Computed values

| formula | space group | system | theory | theoretical smallest direct gap [eV] | expt. |
|---|---|---|---|---|---|
| CaO | - | film with its surfaces parallel to the (001) planes, slab thickness of about 14 Å | HSE06 | 3.971 | - |
| CdZnCl4 | C2/m | free-standing 2D crystal, 2 ML | HSE06@PBE | 5.216 | - |
| SnSi2C3 | Imm2 | - | HSE06@PBE | 1.987 | - |
| β-GaSe | P63/mmc | sheet, 2 layers | PBE+D3(BJ) | 1.576 | bulk GaSe (P63/mmc): smallest direct gap 1.97 eV (powder, diffuse reflectance) |